- MnSe (R-3m): LDA maximum local spin moment 4.179 μB
- MnS (R-3m): RPBE maximum local spin moment 3.997 μB; vs observed: MnS (α, Fm-3m): ordered moment = 5 μB (for Mn, 4.2 K)
- NbRh, film, in (110) orientation,, about 8 Å thick, with cobalt in place of the outermost rhodium: PBEsol (remark: doubtful) maximum local spin moment 0.742 μB
- TiMnIr2Br12 (C2): r2SCAN maximum local spin moment 4.339 μB
- NaCoF4 (Cmmm), (010) surface, 7.1 Å film: PBEsol+U maximum local spin moment 3.248 μB
- AuCrO2 (C2/m): PBEsol+U maximum local spin moment 2.951 μB
- EuSe4V (I41/amd): PBEsol maximum local spin moment 6.348 μB
- Ca3MnO4 (C2/m), (010) biaxial strain ε = +0.5% (a {110} plane of the underlying cubic structure): PBE maximum local spin moment 4.428 μB
- ilmenite NiO3Ti (R-3): PBE maximum local spin moment 1.527 μB; vs observed: ordered moment = 2.25 μB (for Ni)
- CeCu2Ge2 (I4/mmm): r2SCAN maximum local spin moment 0.632 μB; vs observed: ordered moment = 0.74 μB (for Ce, incommensurate magnetic structure, neutron diffraction)
- ordered Sc0.5Al0.5N (P3m1), neutral point defect Al_i, 36-atom simulation cell: PBEsol maximum local spin moment 0.122 μB
- PtS4Se2Sn2, point defect Sb_Se in a sheet, substitution level 1/6: r2SCAN maximum local spin moment 0.147 μB
- MnPtSe2S2, sheet: PBE maximum local spin moment 3.019 μB, alloy formation energy referenced to the corresponding MnPtS4 and MnPtSe4 sheets 2.374 meV atom⁻¹
- NiPS3 (C2/m), 2D sheet, 1-layer: r2SCAN+rVV10 (remark: not the ground state) maximum local spin moment 1.375 μB
- Na2NiO2 (P-3m1): PBEsol (remark: doubtful: the moment doesn't fit the electron count, so bands are partly filled on this k-mesh) maximum local spin moment 1.005 μB
- O8Ti3V (C2/m): HSEsol maximum local spin moment 0.787 μB
- Al2Cl4CrMnO4 (Fmm2), 2D sheet, 2L: r2SCAN+rVV10 maximum local spin moment 3.298 μB
- STi, film, in (10-10) orientation,, about 8 Å thick, with tellurium in place of the outermost sulfur: HSEsol maximum local spin moment 1.094 μB
- tetragonal ErLiO2, (001) slab, 5.2 Å slab: HSE06 maximum local spin moment 2.958 μB
- F12K4Mg3Ni (Im-3m): PBEsol maximum local spin moment 1.707 μB, enthalpy of mixing ΔH_mix from the Pm-3m end members KNiF3 and KMgF3 -4.474 meV atom⁻¹
- CdCr2Se4 (I41/amd): r2SCAN maximum local spin moment 3.167 μB
- Cu3Au-type MnPt3, (111) slab, 4.5 Å slab: PBE maximum local spin moment 4.036 μB
- Cr2BrCl5, sheet: PBEsol maximum local spin moment 2.846 μB
- CrF2 (P21/c), (010) surface, 9.3 Å film: PBE+U maximum local spin moment 3.840 μB